Simulation summary

OFR2 predicts that B11 AgTi (space group P4/nmm, No. 129) has an atomic volume of 17 Å3/atom. As measured, AgTi (P4/mmm) has a volume of 17.17 Å³/atom (diffraction).

revTPSS predicts that trigonal Bi2Mg3 has an incompressibility of 40 GPa. Measurements on Bi2Mg3 (P-3m1) find a bulk modulus of 37 GPa (trigonal CaAl2Si2-type, 300 K, equation of state fit to powder XRD).

optB88-vdW gives ScOs2 (space group P63/mmc) a formation energy of -0.4 eV atom⁻¹.

vdW-DF3-opt2 predicts that Li2ZnSnSe4 (space group Pc) has an atomic volume of 25 Å3/atom. In experiments on Li2ZnSnSe4 (Pc), the volume is 24.45 Å³/atom (296 K, diffraction).